DFT results

Al2O6PbZr [R32, rhombohedral] by GGA-PBE → density 6.912 g/cm³, mean distance to the nearest neighbour 1.991 Å, lattice constant a 5.344 Å, lattice constant c 13.06 Å, mean distance from the Pb site to its 3 nearest neighbours 2.417 Å
LaVO3 [Pm-3m] by GGA-PBEsol (remark: not the ground state) → density 6.970 g/cm³, mean distance to the nearest neighbour 2.080 Å, lattice constant a 3.841 Å, mean distance from the La site to its 12 nearest neighbours 2.716 Å; vs expt.: a = 3.91 Å (perovskite)
InPGe [P63/mmc] by GGA-PBEsol → density 5.795 g/cm³, mean distance to the nearest neighbour 2.733 Å, lattice constant a 4.370 Å, lattice constant c 7.568 Å, mean distance from the P site to its 3 nearest neighbours 2.523 Å
CdCl2-type CdBr2 [R-3m] by PBE+D3(BJ) → density 5.187 g/cm³, mean distance to the nearest neighbour 2.798 Å, lattice constant a 4.001 Å, lattice constant c 18.86 Å, mean distance from the Br site to its 3 nearest neighbours 2.798 Å; vs expt.: density 5.192 g/cm³ (C19), a = 3.985 Å (CdCl2 type)
alpha-cesium tin bromide by GGA-PBE → density 3.952 g/cm³, mean distance to the nearest neighbour 3.200 Å, lattice constant a 5.910 Å, mean distance from the Sn site to its 6 nearest neighbours 2.955 Å; vs expt.: a = 5.803 Å (cubic perovskite, 300 K, powder XRD)
Cd4Pb2Se3Te3 [P3m1, trigonal] by GGA-PBEsol → density 5.972 g/cm³, mean distance to the nearest neighbour 2.754 Å, lattice constant a 4.474 Å, lattice constant c 23.80 Å, mean distance from the Pb site to its 4 nearest neighbours 3.023 Å
tin carbide [P6_3/mmc, hexagonal] by r2SCAN+D3(BJ) → density 4.755 g/cm³, mean distance to the nearest neighbour 2.058 Å, lattice constant a 3.565 Å, lattice constant c 8.294 Å, mean distance from the Sn site to its 3 nearest neighbours 2.058 Å
MoReTe4 [P-6m2, hexagonal] by rVV10 → density 8.175 g/cm³, mean distance to the nearest neighbour 2.753 Å, lattice constant a 3.662 Å, lattice constant c 13.86 Å, mean distance from the Te site to its 3 nearest neighbours 2.753 Å
CaYSbS [P4/mmm] by GGA-PBEsol → density 4.511 g/cm³, mean distance to the nearest neighbour 2.951 Å, lattice constant a 4.199 Å, lattice constant c 5.902 Å, mean distance from the Sb site to its 6 nearest neighbours 2.963 Å
rock-salt holmium arsenide, under biaxial strain of -3% in the (110) plane by GGA-PBEsol (remark: not the ground state) → density 8.842 g/cm³, mean distance to the nearest neighbour 2.777 Å, shortest distance from Ho to its first shell of neighbours 2.777 Å, longest distance from Ho to its first shell of neighbours 2.850 Å
HfO6Sr2Zr [P4/mmm, tetragonal] by GGA-PBEsol → density 6.447 g/cm³, mean distance to the nearest neighbour 2.223 Å, lattice constant a 5.820 Å, lattice constant c 4.114 Å, mean distance from the Zr site to its 6 nearest neighbours 2.064 Å
CoRh [R-3m, rhombohedral] by GGA-PBEsol → density 11.00 g/cm³, mean distance to the nearest neighbour 2.569 Å, lattice constant a 2.602 Å, lattice constant c 12.50 Å, shortest distance from Rh to another atom 2.569 Å